{"formula": "orthorhombic BaMgHgSb₂", "sg": "Pnma", "case": "temperature: 300", "xc": "Boltzmann equation in PBEsol", "isotropic average of κph at room temperature from the Peierls-Boltzmann equation at the PBEsol level [W/m·K]": 0.44, "PBEsol Boltzmann-transport lattice thermal conductivity κl along the lowest-κ direction at room temperature [W/m·K]": 0.29, "PBEsol-BTE phonon thermal conductivity anisotropy factor (maximum/minimum) at room temperature": 2.33, "mean relative phonon linewidth at room temperature (BTE, PBEsol) [%]": 5.66, "coherence fraction κC/κL at room temperature (PBEsol, BTE) [%]": 25.09}
{"formula": "rhombohedral Cd₂TeI₂", "sg": "R-3m", "xc": "DD-RSH-CAM with spin-orbit coupling", "calculated excess of the smallest direct bandgap over the fundamental bandgap at the DD-RSH-CAM level [eV]": 0.68}
{"formula": "monoclinic SrBi₂O₄", "sg": "C2/m", "xc": "r²SCAN", "net magnetization [μ_B/atom]": 0.0}
{"formula": "trigonal TiMo₂C₂ (0001)", "sg": "P-3m1", "xc": "r²SCAN", "surface formation energy [J/m2]": 2.8}
{"formula": "tetragonal Ba₂ZnN₂", "sg": "I4/mmm", "case": "temperature: 600, bands: hse06, carriers: holes, doping: 19", "xc": "AMSET without the carriers' screening of phonons (r²SCAN's bands fitted to HSE06's, without spin-orbit coupling)", "hole mobility at 600 K (AMSET) [cm² V⁻¹ s⁻¹]": 4, "hole mobility μh at 600 K along the second-highest-mobility axis (AMSET) [cm² V⁻¹ s⁻¹]": 5, "POP share of the total hole scattering rate at 600 K (pure crystal) [%]": 97, "hole POP scattering rate at 600 K (undoped crystal) [per ps]": 487.2, "AMSET-calculated mobility at 600 K for a hole concentration of 10¹⁹ cm⁻³ [cm² V⁻¹ s⁻¹]": 3, "AMSET electrical conductivity at 600 K for a hole concentration of 10¹⁹ cm⁻³ [S/cm]": 6}
{"formula": "monoclinic Ba₂SrWO₆", "sg": "P2₁/c", "xc": "HSE06", "calculated band gap [eV]": 4.5}
{"formula": "rhombohedral BeGa₂O₄", "sg": "R-3", "xc": "r²SCAN", "calculated density [g/cm^3]": 4.53, "formation energy with respect to competing phases [meV atom⁻¹]": 14, "atomization energy per atom [eV atom⁻¹]": 5.30}
{"formula": "hexagonal Ca₃Mg₆Ge₂Si₃", "sg": "P6₃/m", "xc": "r²SCAN", "modulus of elasticity in shear [GPa]": 42, "elastic modulus [GPa]": 101}
{"formula": "Ir3Ge7", "sg": "Im-3m", "xc": "r²SCAN", "net magnetization [μ_B/atom]": 0.0}
{"formula": "tetragonal BaSrLa₂O₄", "sg": "P4/mmm", "xc": "r²SCAN", "minimum plasma energy over polarizations [eV]": 4.56, "second-highest principal plasma energy divided by the highest": 1, "α_sol (flat surface) [%]": 39, "luminous transmittance in daylight (10 nm film) [%]": 85, "plasmonic quality factor −ε1/ε2 at 633 nm": 1.81, "reflectivity R(λ = 633 nm) [%]": 61}
{"formula": "HgSn6", "sg": "Cmcm", "case": "(111) surface", "xc": "r²SCAN+rVV10", "remark": "may be polar", "surface formation energy [J/m2]": 0.6}
{"formula": "monoclinic Ta₆O (132)", "sg": "C2/c", "xc": "r²SCAN", "E_vac − EF [eV]": 4.4}
{"formula": "tetragonal FeCo₃", "sg": "P4/mmm", "xc": "r²SCAN", "bulk modulus B0 [GPa]": 199}
{"formula": "Th5Sn3O", "sg": "P63/mcm", "xc": "r²SCAN", "calculated density [g/cm^3]": 10.54, "formation energy with respect to competing phases [meV atom⁻¹]": 73, "atomization energy per atom [eV atom⁻¹]": 5.83, "electronic DOS g(EF) [per eV per atom]": 0.63}
{"formula": "orthorhombic Ba₂CuF₆", "sg": "Cmce", "xc": "r²SCAN+U+rVV10", "average volume per atom [A^3/atom]": 15, "observed": "volume 15.09 Å³/atom (diffraction)"}
{"formula": "Zn3As2S6", "sg": "I-43m", "xc": "r²SCAN", "calculated band gap [eV]": 2.7}